DFT results

Crystal, Symmetry, Functional, Mean atomic volume [Å3/atom], measured
Pt2Te3, "R-3m, rhombohedral", r2SCAN+D4, 24, volume 23.54 Å³/atom (diffraction)
W3Ti, "Immm, orthorhombic", DFT (r2SCAN), 16, -
Sn2AsSe, "R-3m, rhombohedral", DFT-PBEsol, 25, -
MnCu2Gd2La2O10, "P2_1/c, monoclinic", r2SCAN+U, 12, -
GeSbSe, "C2/m, monoclinic", r2SCAN+rVV10, 28, -
Sc2Lu2Te3Se2S2, "P-1, triclinic", r2SCANh, 27, -
Al3Ga2Sb3Te3, "P1, triclinic", r2SCAN+rVV10, 30, -
ordered RuGe0.5Si0.5, "P2_1, monoclinic", DFT (r2SCAN), 14, -
V3Ta3C, "Fd-3m, cubic", DFT (r2SCAN), 14, -
VSnMgO3F3, "Pca2_1, orthorhombic", DFT (r2SCAN), 11, -
Mg12Sc2N3, "P-3m1, trigonal", DFT-PBEsol, 18, -
ZrB2, "I4_1/amd, tetragonal", DFT (r2SCAN), 10, ZrB2 (P6/mmm): volume 10.18 Å³/atom (diffraction)
Al2Cd2RbCsTe6, "C2/c, monoclinic", DFT (r2SCAN), 38, -
NaHf6O2C3N6F15, "P-6m2, hexagonal", DFT (r2SCAN), 16, -
MgAl4Te7, P1, HSEsol, 31, -
Cr2C, "Pbcn, orthorhombic", DFT (r2SCAN), 11, -
InY2Te4, "R-3m, rhombohedral", optB86b-vdW, 33, -
Ir2PtCs2Te6, "P-31m, trigonal", r2SCAN+rVV10, 33, -
Mn3CrDy3CaB16, "Pm, monoclinic", DFT (r2SCAN), 10, -
Pt3Li2, "R-3m, rhombohedral", DFT (r2SCAN), 14, -
Bi8Te, Pnma, r2SCAN+rVV10, 35, -
IrYN2, "R-3m, rhombohedral", DFT (r2SCAN), 12, -
TcYB2, "Pnma, orthorhombic", DFT (r2SCAN), 13, -
AuLiGe, "P6_3/mmc, hexagonal", DFT-PBEsol, 16, -